Computed values

Calculations on the (001) surface of Na4UO5 (I4/m) (4.6 Å film) with HISS+SOC yield a calculated smallest direct gap of 4.492 eV.

Measurements on MgZn2O3 (alloy, P63mc) find a band gap of 3.99 eV (film, optical transmission). With optB88-vdW, we obtain for the (11-20) surface of MgZn2O3 (P-3m1) (7.5 Å film) a calculated smallest direct gap of 0.655 eV.